Formula & Symmetry & System & Theory & Remark & Result & observed \\
\hline
Ta2NbAsP2 & Amm2, #38 & uniaxial strain ε = -2% along [001] & GGA-PBEsol & - & N(E) within ~0.2 eV of E_F 0.158 states/eV per atom; energy difference ΔE with respect to the unstrained lattice 4.407 meV atom⁻¹; applied uniaxial stress (σ > 0 for tension) -4.362 GPa & - \\
CaHgCl2 & R-3m, #166 & strained +3.38% in shear between [0001] and [11-20] & r2SCAN+SOC & - & energy difference ΔE with respect to the unstrained lattice 0.240 meV atom⁻¹; shear stress τ 0.069 GPa & - \\
Mg3BN3 & P4/mmm, #123 & (001) in-plane biaxial strain of -2% & TPSSh & - & calculated lowest direct bandgap 1.319 eV & - \\
KAlSnO4 & I-4, #82 & - & r2SCAN+D3(BJ)-ATM & - & static dielectric constant κ 6 & - \\
YAgO2 & C2/m, #12 & - & B1WC & - & calculated energy band gap 3.7 eV & - \\
ZrAuCd2 & P4/mmm, #123 & same cell size and shape as ZrAuIn2 & HSE06 hybrid DFT & - & lowest zone-center optical phonon frequency (negative if imaginary) 46.97 cm^-1 & - \\
Y6MoO12 & R-3 & - & GGA-PBEsol & - & bulk modulus B_0 154 GPa & - \\
tetragonal LaVO4 & I41/amd, #141 & at p = 1.5 GPa & CHGNet 0.3.0 (machine-learned potential) & - & volume per atom 15 Å³/atom & LaVO4 (P21/c) at ambient pressure: volume 13.91 Å³/atom (diffraction) \\
Bi2InSbSe6 & Pm, #6 & - & GGA-PBEsol & - & heat of formation -0.3 eV per atom & - \\
Cs2PdH4 & P42/mnm, #136 & uniaxial strain ε = +3.6% along [001] & r2SCAN meta-GGA & - & lowest zone-center optical phonon frequency (negative if imaginary) 31.46 cm^-1; orientationally averaged electronic relative permittivity ε_r,∞ 2.757; direction-averaged n(0) 1.661; linear birefringence (e-ray index minus o-ray index) 0.019 & - \\
SrMgCu2 & R3m, #160 & - & GGA-PBEsol & - & elastic stiffness coefficient c13 27.73 GPa; elastic stiffness coefficient c33 36.55 GPa; elastic stiffness coefficient c44 17.75 GPa; intraband plasma frequency ω_p (isotropic average) 5.067 eV; ħω_p,ab 5.606 eV; directionally averaged resistivity–mean free path product 14.29 10⁻¹⁶ Ω m² & - \\
NbVAu2Al2 & C2/m, #12 & - & r2SCAN meta-GGA & - & volume per atom 16 Å³/atom & - \\
CdNi2Si2 & I4/mmm, #139 & - & r2SCAN meta-GGA & - & theoretical density 6.608 g/cm^3; average nearest-neighbor distance 2.430 Å; a 3.937 Å; lattice parameter c 9.274 Å; mean distance d_avg of the 16 nearest atoms from the Cd site 3.029 Å & - \\
half-Heusler TaPtGa & - & uniaxial strain ε = +2% along [110] & DD-RSH-CAM & - & calculated lowest direct bandgap 1.054 eV & - \\
SrZn2InSi & I4mm, #107 & - & DFT-LDA & - & N(E) within ~0.2 eV of E_F 0.233 states/eV per atom & - \\
ScTi & P-3m1 & 2 + 2 superlattice & DFT-LDA & - & heat of formation 0.1 eV per atom & - \\
CoFe3Cu & P2/m, #10 & - & PBEsol+DMFT & - & maximum dynamically screened moment of a d shell in the paramagnetic state 1.916 Bohr magnetons; largest instantaneous d-shell magnetic moment 2.419 Bohr magnetons & - \\
NiSi2P3 & Imm2, #44 & uniaxial strain ε = +2% along [100] & PBEsol+DMFT & - & maximum dynamically screened moment of a d shell in the paramagnetic state 0.109 Bohr magnetons; largest instantaneous d-shell magnetic moment 0.989 Bohr magnetons; quasiparticle mass enhancement factor m*/m_b 1.283 & - \\
Sc2SeP & R-3m & - & MACE-MPA-0 (machine-learned potential) & - & bulk modulus B_0 80 GPa & - \\
LaFeGe & I41md & - & r2SCAN+SOC & not the ground state & total magnetic moment per atom 0.9 μB per atom & - \\
Ba2Au3Si & Pmm2 & - & GGA-PBEsol & - & heat of formation -0.6 eV per atom & - \\
Li2AlF6 & P-3m1, #164 & - & SevenNet-l3i5 (machine-learned potential) & - & volume per atom 18 Å³/atom & - \\
YTi2Al6 & P6/mmm, #191 & - & r2SCAN meta-GGA & - & heat of formation -0.3 eV per atom & - \\
Pb4SSe2Te & R3m & - & r2SCAN+SOC & - & calculated lowest direct bandgap 0.435 eV & - \\
KHg2AlS4 & I222, #23 & at p = 1 GPa & r2SCAN meta-GGA & without LO-TO splitting & highest-frequency Γ mode without LO–TO splitting 443 cm^-1 & - \\
D03 Fe3Ga & - & - & GGA-PBEsol & without LO-TO splitting & highest-frequency Γ mode without LO–TO splitting 286 cm^-1 & - \\
MgZn2Se2Te & Cmc21, #36 & - & GGA-PBEsol & - & volume per atom 25 Å³/atom & - \\
In3Al2SbTe6 & C2/m & - & SCAN+rVV10 & - & N(E) within ~0.4 eV of E_F 0.235 states/eV per atom & - \\
PtPd & I41/amd, #141 & - & GGA-PBEsol & - & resistivity–mean free path product in the basal plane 4.239 10⁻¹⁶ Ω m²; out-of-plane (c-axis) ρλ product 4.897 10⁻¹⁶ Ω m²; ΔE relative to the CuPt-type structure 14.05 meV atom⁻¹ & - \\
SrZn2Y & Fm-3m, #225 & - & DFT-LDA & - & volume per atom 23 Å³/atom & - \\
Hf2ZnGa & Fm-3m, #225 & - & GGA-PBEsol & - & N(E) within ~0.2 eV of E_F 0.838 states/eV per atom; average electron speed at the Fermi level 3.770 10⁵ m/s; intraband plasma frequency ω_p (isotropic average) 5.062 eV; directionally averaged resistivity–mean free path product 9.567 10⁻¹⁶ Ω m² & - \\
Al2AgCu5 & P4/mmm, #123 & - & EAM (force field) & - & bulk modulus B_0 109 GPa & - \\